Computed values

LiTaNb2O8 (Cm)
functional: r2SCAN+D3(BJ)-ATM
calculated band gap: 2.88 eV

SrMgZn5 (I-4m2), on the lattice of SrMgAu5
functional: HSE
calculated band gap: 0.00 eV

InRuZr$_2$ (No. 123), on the lattice of Zr2FeIn
functional: PBEsol+SOC
calculated band gap: 0.00 eV

Ca$_2$Rh$_3$Sb (No. 166)
functional: GGA-PBEsol
calculated band gap: 0.00 eV

Cu$_2$GeMgSe$_4$ (No. 121), +3% uniaxial strain along [001]
functional: evGW0@r2SCAN
calculated band gap: 0.83 eV

BaNNbO$_2$ (No. 99)
functional: HSE
calculated band gap: 2.91 eV
experiment: BaNNbO2 (alloy, Pm-3m): band gap 1.8 eV (optical absorption edge)

AlBiF$_6$ (No. 148)
functional: HSE
calculated band gap: 7.16 eV

rock salt cadmium sulfide (No. 225)
functional: evGW@r2SCAN
calculated band gap: 1.37 eV
experiment: CdS (phase not stated): band gap 2.42 eV (direct, bulk)

As$_2$GeO$_8$Sr (No. 12), on the lattice of BaGeAs2O8
functional: r2SCAN+D3(BJ)
calculated band gap: 3.65 eV

Br$_3$Ca$_3$Sb (No. 221)
functional: GGA-PBEsol
calculated band gap: 1.49 eV

B20 NiSi (P213)
functional: HSE
calculated band gap: 0.00 eV
experiment: NiSi (Pnma): band gap 0 eV (metallic, no gap)

ordered RbBr$_{0.5}$I$_{0.5}$ (No. 166)
functional: RS-DDH
calculated band gap: 6.24 eV

Se$_5$Sn$_7$Te$_2$ (No. 166)
functional: optB86b-vdW
calculated band gap: 0.00 eV

cadmium telluride
functional: HSE
calculated band gap: 1.53 eV
experiment: band gap 1.5 eV (zinc blende)

Cu$_2$RuW (No. 40)
functional: vdW-DF-cx
calculated band gap: 0.00 eV

Hf$_2$PtSe$_6$ (No. 148)
functional: HSE06+D3(BJ)
calculated band gap: 1.20 eV

Al$_4$As$_3$GaP$_2$ (No. 119), -1.5% uniaxial strain along [110]
functional: rev-vdW-DF2
calculated band gap: 1.35 eV

Al$_2$In$_3$N$_2$P$_3$ (No. 160)
functional: HSE
calculated band gap: 0.00 eV

Sc2InAl2N5 (R-3m), -1.2% biaxial strain in the (0001) plane
functional: HSE
calculated band gap: 1.91 eV

Cl$_4$MoOTl (No. 5), -0.75% biaxial strain in the (100) plane
functional: HSE
calculated band gap: 1.70 eV

In$_2$O$_6$Zn$_3$ (No. 160)
functional: r2SCAN+D3(BJ)-ATM
calculated band gap: 1.09 eV
experiment: In2O6Zn3 (lamellar, wurtzite-type ZnO slabs interspersed with InO3 lamella, R-3m): band gap 2.6 eV

SbAlO3 (Pm-3m)
functional: GW (G₀W₀@HSE06)
calculated band gap: 1.90 eV

CaSe$_3$Sn$_2$ (No. 71), +2.25% shear strain between [001] and [010]
functional: AM05
calculated band gap: 0.48 eV

Co$_3$S$_4$V (No. 215)
functional: GGA-PBEsol
calculated band gap: 0.00 eV

Ga4BAs5 (R3m), +1% uniaxial strain along [11-20]
functional: PBE0
calculated band gap: 1.23 eV

AsFO (No. 2), at 2 GPa
functional: DD-RSH-CAM
calculated band gap: 6.21 eV

MgCoMn3O8 (P63mc)
functional: HSE
remark: not the ground state
calculated band gap: 2.56 eV

KRhS$_2$ (No. 166)
functional: r2SCANh
calculated band gap: 2.03 eV

SSeTeZn$_3$ (No. 8), +1.12% shear strain between [001] and [010]
functional: r2SCANh
calculated band gap: 2.21 eV

Ca4N2ClI (R-3m)
functional: LDA
calculated band gap: 2.08 eV

SeSn$_3$Te$_2$ (No. 15)
functional: LDA
calculated band gap: 0.00 eV

Ba$_4$I$_4$S$_3$Se (No. 5)
functional: GGA-PBEsol
calculated band gap: 0.98 eV